RhPdAg4 (Pmmm, No. 47)
functional: PBEsol+SOC
density of states within about 0.2 eV of the Fermi level: 0.577 states/eV per atom
largest spin moment on one atom: 0.471 μB
largest orbital moment on one atom, in size: 0.090 μB

RhAsSe (P2_13, No. 198), -0.75% biaxial strain in the (111) plane
functional: MN12-SX
calculated band gap: 1.8 eV

CdMgSSe (Pmm2)
functional: PET-MAD-S 1.6 (machine-learned potential)
volume: 26 Å³ per atom

Mg2Pt6B (Fm-3m, No. 225)
functional: PBEsol
Poisson's ratio (Hill average): 0.361
longitudinal speed of sound in a polycrystal: 4.331 km/s
transverse speed of sound in a polycrystal: 2.018 km/s
elastic Debye temperature: 277.6 K

IrPdIn (C2/m, No. 12)
functional: MACE-MPA-0 (machine-learned potential)
lowest optical phonon at the zone centre (negative if imaginary): 55.75 cm⁻¹

Be2CdSSe2 (Cmc2_1, No. 36)
functional: PET-MAD-S 1.6 (machine-learned potential)
remark: without LO-TO splitting
top optical phonon: 539 cm⁻¹

SrKTlO2 (C2/m, No. 12)
functional: rVV10
energy of formation: -1.9 eV per atom

VPd3 (Pm-3m, No. 221), +1.5% uniaxial strain along [111]
functional: r2SCAN
remark: not the ground state
lattice constant a: 3.888 Å
density: 10.46 g/cm³
mean distance to the nearest neighbour: 2.733 Å
shortest distance from Pd to its first shell of neighbours: 2.733 Å
longest distance from Pd to its first shell of neighbours: 2.766 Å
mean transverse strain: -0.317 %

Ba4ZnIn (P4/mmm, No. 123), on the lattice of Sr4ZnIn
functional: MS0
calculated band gap: 0.0 eV

Ti3ReAu2 (P4/mmm, No. 123)
functional: PBEsol
bulk modulus: 178 GPa

MnCo4Cd2In (Pmmm, No. 47)
functional: AM05
calculated band gap: 0.0 eV

BeOsGe (I4mm, No. 107)
functional: PBEsol
lowest optical phonon at the zone centre (negative if imaginary): 179.5 cm⁻¹
mean electronic relative permittivity: 18.05
long-wavelength refractive index (mean over directions): 4.248

Y4ZrScZn6 (C2/m, No. 12)
functional: PBEsol
calculated band gap: 0.0 eV

Y6Pd2LiHg3 (I4mm, No. 107)
functional: GAM
volume: 25 Å³ per atom

Co7Ag (Fm-3m)
functional: PBEsol
bulk modulus: 219 GPa

RbKAgTiOF5 (Imm2, No. 44)
functional: PBEsol
volume: 16 Å³ per atom

Mn3V2O8 (P-1), on the lattice of Zn3V2O8
functional: PBEsol+DMFT
largest lasting moment of a d shell in the paramagnet: 4.765 μB
largest instantaneous moment of a d shell: 4.790 μB

In3GaN2Sb2 (C2/m, No. 12)
functional: r2SCAN
energy of formation: 0.4 eV per atom

Si2STe3 (Cm, No. 8)
functional: r2SCAN
calculated band gap: 0.9 eV

Ca2MgNP (P4/mmm, No. 123)
functional: HSE06
calculated smallest direct gap: 0.325 eV

Cd3HgZn2Te6 (P3m1, No. 156), at 0.5 GPa
functional: HSE06
change in volume: -1.164 %

Ga4As3Bi (P-43m, No. 215)
functional: r2SCAN
bulk modulus: 61 GPa

titanium diselenide (TiSe2) (Pbcn, No. 60), -1.6% biaxial strain in the (001) plane
functional: PBEsol
volume: 21 Å³ per atom
experimental value: unstrained TiSe2 (P-3m1): volume = 21.60 Å³/atom (diffraction)

Cs2SeF2Cl4 (I4/mmm, No. 139), +2.25% uniaxial strain along [110]
functional: r2SCAN
volume: 29 Å³ per atom